TaTiAl6 (P-6m2) was studied in DFT-PBEsol, where its DOS within ~0.2 eV of E_F equals 0.603 states/eV per atom.
Na₃Sb (sodium antimonide) (Pmm2) (uniaxial strain ε = +2.4% along [010]) was studied in DFT-PBEsol, where its volume per atom equals 28.1 Å³ per atom. In experiments on unstrained Na3Sb (P63/mmc), the volume is 29.48 Å³/atom (diffraction).
Li₄GeO₄ (P1̄) ((001) biaxial strain, ε = -1%) was studied in DFT-PBEsol, where its unit-cell parameter a equals 5.083 Å, its b-axis lattice constant equals 5.110 Å, its unit-cell parameter c equals 7.668 Å, its D_calc equals 3.135 g cm⁻³, its avg. NN distance r_NN equals 1.844 Å and its shortest Ge nearest-neighbour distance equals 1.746 Å.
Within DFT-PBEsol, TiNbWC3 (P3m1) is found to have a ΔH_f of -0.52 eV atom⁻¹.
Within DFT-r2SCAN, Ba₂FeTaO₆ (barium iron tantalum oxide) (P4/mmm) (remark: not the ground state) is found to have a unit-cell parameter a of 4.025 Å, a unit-cell parameter c of 8.320 Å, a D_calc of 7.483 g cm⁻³, an avg. NN distance r_NN of 2.148 Å, a shortest Ta nearest-neighbour distance of 1.964 Å and a maximum first-shell bond length around tantalum of 2.013 Å.
Within DFT-PBE, FeCoSi₄ (iron cobalt silicide) (R3̄m) is found to have a DOS within ~0.4 eV of E_F of 0.575 states/eV per atom.
Within DFT-r2SCAN, SrZrO₃ (strontium zirconium oxide) (P4mm) is found to have a volume per atom of 14.3 Å³ per atom. As measured, SrZrO3 (Pnma) has a volume of 13.79 Å³/atom (diffraction).
TaNb₂VO₁₀ (tantalum niobium vanadium oxide) (Pm) (uniaxial strain ε = +0.75% along [100]) was studied in MS2, where its theoretical band gap E_g equals 1.93 eV.
Within SevenNet-0 (machine-learned potential), the Cu-Ni-Sn compound Cu₅NiSn₂ (Pmm2) (uniaxial strain ε = -0.8% along [010]) is found to have a total energy per atom referenced to zero strain of 0.226 meV atom⁻¹ and a uniaxial tensile stress (negative in compression) of -0.653 GPa.
Within r2SCAN+rVV10, CdSnTe₂ (cadmium tin telluride) (P4mm) is found to have a volume per atom of 32.9 Å³ per atom.
Hf₃Si₃N₈ (Imm2) was studied in PET-OMat-S+D3(BJ) (machine-learned potential) (remark: without LO-TO splitting), where its top zone-centre optical mode equals 884 1/cm.
Ba₃ZrSn₂O₉ (barium zirconium tin oxide) (P4/mmm) ((001) biaxial strain, ε = -1.2%) was studied in DFT-PBE, where its theoretical band gap E_g equals 1.36 eV.
Within DFT-PBE, ordered CsCl₀.₅Br₀.₅ (P4/mmm) is found to have a volume per atom of 39.8 Å³ per atom.
Sr₂MgB₂O₆ (C2/m) was studied in WC, where its volume per atom equals 11.3 Å³ per atom. When Sr2MgB2O6 (C2/m) is measured, the volume is 11.35 Å³/atom (113 K, diffraction).
Within DFT-r2SCAN, a freestanding sheet of InS (indium sulfide) is found to have an ionisation energy of 5.99 eV.
Within PBE0@PBE, LiC (Immm) (-2.25% biaxial strain in the (100) plane) is found to have a theoretical band gap E_g of 5.45 eV.
ordered Sc₀.₅In₀.₅N (P4/mmm) (uniaxial strain ε = +1.5% along [001]) was studied in MS2, where its volume per atom equals 12.2 Å³ per atom.
Within DFT-r2SCAN, ZrBeSi (zirconium beryllium silicide) (P6₃/mmc) ((101̄0) biaxial strain, ε = -1.5%) is found to have a theoretical band gap E_g of 0.00 eV.
the Ti-W compound TiW (Cmmm) ((001) biaxial strain, ε = -1%) was studied in DFT-PBEsol, where its maximum first-shell bond length around tungsten equals 2.724 Å and its lattice strain Δd/d_0 of the (001) planes equals 1.196 %.
Within SevenNet-l3i5 (machine-learned potential), SbGa₂AlN₄ (P4̄2m) is found to have a ΔH_f of -0.32 eV atom⁻¹.
perovskite InCrO₃ was studied in DFT-PBE (remark: not the ground state), where its net spin moment equals 0.60 μB per atom.
MoReS₄ (molybdenum rhenium sulfide) (R3m) (1.5 GPa) was studied in PBE+D3(BJ), where its unit-cell parameter a equals 3.131 Å, its unit-cell parameter c equals 35.18 Å, its D_calc equals 6.845 g cm⁻³ and its avg. NN distance r_NN equals 2.393 Å.
Within optB88-vdW, ZrNbCSi (R3m) is found to have a DOS within ~0.2 eV of E_F of 0.733 states/eV per atom and an average Fermi velocity of 3.138 10⁵ m/s.
SnZnS2 (P4/mmm) was studied in DFT-r2SCAN, where its ΔH_f equals -0.41 eV atom⁻¹.
HfSiO4 (I41/amd) (+3% shear strain between [110] and [001]) was studied in DFT-PBEsol, where its total energy per atom referenced to zero strain equals 3.350 meV atom⁻¹ and its shear stress σ_s equals 3.370 GPa.
Within DFT-PBE, W4MnFeB4 (P4/m) is found to have a ΔH_f of -0.41 eV atom⁻¹.
LaYO₃ (lanthanum yttrium oxide) (P3m1) was studied in HSE06@PBE, where its theoretical smallest direct gap equals 6.314 eV.
Within DFT-PBE, Cd₂AsCl (P3m1) is found to have a shear modulus (VRH average) of 6.36 GPa, a polycrystalline Young's modulus (Hill) of 17.46 GPa, a second-order elastic constant C11 of 49.23 GPa, a second-order elastic constant C12 of 38.51 GPa, a second-order elastic constant C13 of 10.44 GPa and a second-order elastic constant C33 of 21.46 GPa.
Within rSCAN, the Ru-Ir-Cu-Al compound RuIrCuAl (P4mm) is found to have a DOS within ~0.2 eV of E_F of 0.800 states/eV per atom and an average Fermi velocity of 2.863 10⁵ m/s.
rock-salt ZrS (Fm-3m) was studied in DFT-PBEsol, where its D_calc equals 5.962 g cm⁻³, its avg. NN distance r_NN equals 2.580 Å, its unit-cell parameter a equals 5.159 Å and its ⟨d⟩ from the Zr site to its 6 NNs equals 2.580 Å. Experimentally, it has a = 5.152 Å (NaCl type, 298 K).
Within PBE+D3(BJ), Nb₂S₂TeSe (R3m) ((0001) biaxial strain, ε = +1.5%) is found to have a lattice strain Δd/d_0 of the (0001) planes of -0.364 %.
ZrMoN₂ (zirconium molybdenum nitride) (P3̄m1) was studied in DFT-PBE, where its DOS within ~0.2 eV of E_F equals 0.313 states/eV per atom and its average Fermi velocity equals 3.615 10⁵ m/s.